Computed values

At the PET-MAD-S 1.6 (machine-learned potential) level, Sn₂Si₄CGe₅ (space group Cm, No. 8) shows a volume of 21.3 A^3/atom.
According to PBE+D3, AuHg₃O₂ (space group Pmma, No. 51) has a volume of 19.3 A^3/atom.
At the PBE level, HgCdSeTe (space group Pmm2, No. 25) shows a volume of 33.2 A^3/atom.
At the PBEsol level, TiGeSi4N8 (space group F-43m) shows a volume of 9.0 A^3/atom.
At the GFN1-xTB (tight binding) level, 2H-WSe₂ (pressure: 4 GPa) shows a volume of 17.7 A^3/atom. Experimentally, WSe2 (P63/mmc) at ambient pressure has a volume of 20.26 Å³/atom (diffraction).
According to SevenNet-l3i5 (machine-learned potential), Y₂FeAlO₆ (space group Fm3̄m, No. 225) (pressure: 10 GPa) has a volume of 10.4 A^3/atom.
At the rev-vdW-DF2 level, 1T-CrSe₂ ((0001) in-plane biaxial strain of -1.5%) shows a volume of 19.5 A^3/atom.
At the RPBE level, Li₂AgPd (space group Fm3̄m, No. 225) shows a volume of 15.2 A^3/atom.
According to RPBE, InTiAs₂ (space group P3m1, No. 156) has a volume of 27.9 A^3/atom.
At the MACE-MPA-0 (machine-learned potential) level, TaW₂Mo₃C₆ (space group P3m1, No. 156) shows a volume of 10.5 A^3/atom.
At the PBEsol level, KTlAl2F8 (space group Cmmm) shows a volume of 13.4 A^3/atom.
At the MACE-MPA-0 (machine-learned potential) level, Mn₂Fe₂PdNi₃ (space group Pmmm, No. 47) (uniaxial [010] strain of +1.5%) shows a volume of 12.5 A^3/atom.
At the LDA level, V2WMoS8 (space group Pmm2) (+1.5% biaxial strain in the (010) plane) shows a volume of 16.8 A^3/atom.
At the MACE-MPA-0+D3(BJ) (machine-learned potential) level, PbCd2I6 (space group R3m) shows a volume of 37.1 A^3/atom.
According to MACE-MPA-0 (machine-learned potential), CoMnNiS4 (space group Imma) has a volume of 15.3 A^3/atom.
According to PBEsol, Ce2CdHgO6 (space group R32) has a volume of 15.1 A^3/atom.
At the PET-MAD-S 1.6 (machine-learned potential) level, InCuH2O2 (space group P-4m2) shows a volume of 11.0 A^3/atom.
At the PET-MAD-S 1.6 (machine-learned potential) level, CSi₂ (space group Cm, No. 8) shows a volume of 12.9 A^3/atom.
At the PBE level, GeC₇ (space group P4̄3m, No. 215) shows a volume of 7.2 A^3/atom.
According to PBE, Sm₂Co₁₂P₇ (space group P6̄, No. 174) has a volume of 12.2 A^3/atom.
At the SevenNet-0 (machine-learned potential) level, Ta₅Nb (space group P2/m, No. 10) ((001) in-plane biaxial strain of +0.5%) shows a volume of 18.3 A^3/atom.
According to SevenNet-0 (machine-learned potential), C40 CrSi2 (space group P6222) (+2% uniaxial strain along [0001]) has a volume of 12.0 A^3/atom. Experiment gives unstrained CrSi2 (P6422) a volume of 12.02 Å³/atom (diffraction).
According to PBE, β-NiZn (space group Pm3̄m, No. 221) has a volume of 12.0 A^3/atom. In the lab, it shows a volume of 12.30 Å³/atom (diffraction).
At the PET-OMat-S (machine-learned potential) level, Co₂Ni (space group P3̄m1, No. 164) shows a volume of 10.8 A^3/atom.